Calculated properties

compound & symmetry & case & experiment & theory & remark & result \\
\hline
N2H8AtCl & F-43m & at 3 GPa & - & PBEsol+SOC & - & volume per atom 10.4 Å3/atom \\
TaO & Fm-3m & - & - & hybrid DFT (HSE06) & - & enthalpy of formation -0.81 eV per atom \\
Al4SiC4 & P63mc & [1-100] axis strained uniaxially by +2% & unstrained Al4SiC4 (P63mc): volume 11.20 Å³/atom (298 K, diffraction) & PBE0 & - & volume per atom 11.3 Å3/atom \\
InGa3P3As & P3m1 & - & - & DFT (r2SCAN) & - & unit-cell edge length a 3.959 angstrom; unit-cell parameter c 13.09 angstrom; ρ_calc 4.595 g/cm^3; avg. NN distance rNN 2.401 angstrom \\
La2CCl & R-3m & - & - & hybrid DFT (HSE06) & - & calculated bandgap 0.00 eV \\
Ca2HfSe4 & I4/mmm & - & - & DFT (r2SCAN) & without LO-TO splitting & top zone-centre optical mode 258 1/cm \\
Sc2GaS & C2/m & - & - & DFT-PBEsol & - & volume per atom 18.5 Å3/atom \\
BaAuSiGe2 & I4mm & - & - & MACE-MPA-0 (machine-learned potential) & - & frequency of the lowest Γ-point optical mode (negative values denote imaginary frequencies) 79.59 1/cm \\
zinc-blende BeSe & F-43m & - & - & DFT (LDA) & - & volume per atom 16.5 Å3/atom \\
Tl4SbBi3 & P-43m & using the In4SbBi3 cell parameters & - & DFT-PBEsol & - & density of states within about 0.2 eV of the Fermi energy 0.162 states/eV per atom \\
HgZn4S4Se & R3m & - & - & HISS & - & calculated bandgap 1.51 eV \\
Sn2Ge2STe3 & R3m & - & - & DFT (r2SCAN) & - & me* 0.26 m0 \\
MgZrAuZn & F-43m & on the lattice of MgZrAuAg & - & DFT-PBEsol & - & density of states within about 0.2 eV of the Fermi energy 0.425 states/eV per atom; Fermi velocity averaged over the Fermi surface 5.560 10⁵ m/s \\
Ni4Mn3Cu & Fmm2 & - & - & DFT-PBEsol & doubtful & magnetic moment 0.44 μB/atom \\
Sc3Al2N5 & C2/m & - & - & DFT (r2SCAN) & - & harmonic mean of the directional hole effective masses 0.439 m0 \\
ZrPdNiGe & F-43m & - & - & r2SCAN+rVV10 & - & enthalpy of formation -0.54 eV per atom \\